First-principles data

Calculations on PbMn4Nb (space group F-43m) with MS-B86bl (remark: doubtful) yield a volume of 14 Å³ per atom.
With WC, we obtain for Al5Ag (space group Pmmm) a volume of 16 Å³ per atom.
Calculations on SiGe4C (space group P3m1) (+1.5% uniaxial strain along [1-100]) with HSE06 yield a volume of 19 Å³ per atom.
With r2SCAN+rVV10, we obtain for Zn4SnSSe4 (space group R3m) a volume of 24 Å³ per atom.
With r2SCAN, we obtain for InLi2RbBrCl5 (space group P1) a volume of 29 Å³ per atom.
With HISS, we obtain for gallium orthotantalate (GaTaO4) (space group Cmmm) a volume of 11 Å³ per atom.
With PET-OMAD-S (machine-learned potential), we obtain for Sr2Ru4Ge2AsP (space group Amm2) a volume of 18 Å³ per atom.
With PET-MAD-S 1.6 (machine-learned potential), we obtain for tantalum monophosphide (TaP) (space group I4_1md) (-1.2% uniaxial strain along [001]) a volume of 16 Å³ per atom.
With HSE06, we obtain for Pb3Sn3Si2 (space group P3m1) (+1% biaxial strain in the (0001) plane) a volume of 34 Å³ per atom.
Calculations on GaAl6P3As4 (space group R3m) with GFN1-xTB (tight binding) yield a volume of 22 Å³ per atom.
With PBEsol, we obtain for HfSc2P2 (space group Immm) a volume of 20 Å³ per atom.
Calculations on ZnFr4P2 (space group R-3m) with PET-MAD-S 1.6 (machine-learned potential) yield a volume of 44 Å³ per atom.
Calculations on In2AgCuSe2Te2 (space group P1) with PET-OMat-S (machine-learned potential) yield a volume of 30 Å³ per atom.
Calculations on CdCaSr4O6 (space group C2/m) with OFR2 yield a volume of 16 Å³ per atom.
Calculations on Ti2VC2N (space group C2/m) with PBEsol (remark: doubtful: it relaxed to a cell whose proportions differ from the given one's by over 8%) yield a volume of 9 Å³ per atom.
Calculations on Au3Ag3O4 (space group R-3m) with HSE06 yield a volume of 17 Å³ per atom.
With PBEsol, we obtain for InAl2RhMg2 (space group C2/m) a volume of 18 Å³ per atom.
Calculations on Y2AsN (space group P4/mmm) (at 10 GPa) with r2SCAN yield a volume of 18 Å³ per atom.
Experimentally, Ba2GeSe4 (P21/m) has a volume of 30.72 Å³/atom (diffraction). With LDA, we obtain for Ba2GeSe4 (space group P2_1/m) a volume of 29 Å³ per atom.
Calculations on AuCuRb2C4 (space group Pmmm) (at 0.5 GPa) with HSE06 yield a volume of 26 Å³ per atom.
Calculations on Zn5HgS6 (space group P3m1) with r2SCAN yield a volume of 21 Å³ per atom.
Measurements on unstrained MgTe (P63mc) find a volume of 33.00 Å³/atom (diffraction). With PBEsol, we obtain for NiAs-type magnesium telluride (space group P6_3/mmc) (+1.5% biaxial strain in the (11-20) plane) a volume of 26 Å³ per atom.
With PBEsol, we obtain for Sn2GaAlZn4Ba2 (space group Amm2) a volume of 23 Å³ per atom.
Calculations on aluminium(II) oxide (AlO) (space group Immm) with r2SCAN yield a volume of 13 Å³ per atom.